DFT-r2SCAN predicts that cubic Sn2Ti6C (space group Fm-3m) has a V/N of 16.3 Å³/atom.

Measurements on K2YF5 (Pnma) find a volume of 16.20 Å³/atom (293 K, diffraction). DFT-r2SCAN predicts that K2YF5 (space group Cmcm) has a V/N of 22.0 Å³/atom.

r2SCAN+rVV10 predicts that cubic perovskite MgAgF3 has a V/N of 11.7 Å³/atom.

DFT-r2SCAN gives hexagonal Ti32Ge16O (space group P-6m2) (spin polarization neglected) a V/N of 15.6 Å³/atom.

DFT-r2SCAN gives orthorhombic RuTiCuO6 (space group Cmmm) a V/N of 10.2 Å³/atom.

DFT-r2SCAN predicts that hexagonal Ga3Zr5 (space group P63/mcm) has a V/N of 20.4 Å³/atom.

DFT-r2SCAN gives CaMgAlPN4 (space group I-4) a V/N of 11.2 Å³/atom.

r2SCAN+U+rVV10 gives NaNi2AlO6 (space group C2/m) a V/N of 11.1 Å³/atom.

DFT-r2SCAN predicts that trigonal WAlBiO6 (space group P3) has a V/N of 12.5 Å³/atom.

DFT-r2SCAN predicts that hexagonal RuZr6Te2 (space group P-62m) has a V/N of 21.7 Å³/atom.

DFT-r2SCAN gives orthorhombic Sn2AuPd5 (space group Pbam) a V/N of 16.4 Å³/atom.

DFT-r2SCAN predicts that Mn5Pd2 (space group Immm) has a V/N of 14.8 Å³/atom.

r2SCAN+U gives LaBi8Fe7(BO3)16 (space group P-1) a V/N of 11.1 Å³/atom.

In experiments on BaMnO3 (P63/mmc), the volume is 13.54 Å³/atom (diffraction). r2SCAN+U predicts that 2H-BaMnO3 (space group P63/mmc) has a V/N of 13.7 Å³/atom.

DFT-r2SCAN predicts that orthorhombic AgPS (space group Pnma) has a V/N of 20.8 Å³/atom.

DFT-r2SCAN gives monoclinic Nb2La2C3 (space group P21/m) a V/N of 18.6 Å³/atom.

r2SCAN+U gives orthorhombic Ga2Fe2Sr5BaO12 (space group Amm2) a V/N of 14.1 Å³/atom.

DFT-HSE06 predicts that monoclinic Cu12Sr3RbO16 (space group C2/m) has a V/N of 14.2 Å³/atom.

DFT-r2SCAN predicts that monoclinic Th5N6 (space group C2/m) has a V/N of 17.3 Å³/atom.

DFT-r2SCAN gives rhombohedral Ta2MgB6 (space group R-3m) a V/N of 9.1 Å³/atom.

DFT-r2SCAN predicts that orthorhombic Sr5O4Te (space group Cmmm) has a V/N of 22.4 Å³/atom.

DFT-r2SCAN gives monoclinic Ag3Po2 (space group P21/m) a V/N of 26.6 Å³/atom.

DFT-r2SCAN predicts that monoclinic ZnGe2S2Br2 (space group Pm) has a V/N of 26.9 Å³/atom.

DFT (LDA) gives cubic Al7Pd16Zr6 (space group Fm-3m) a V/N of 15.4 Å³/atom.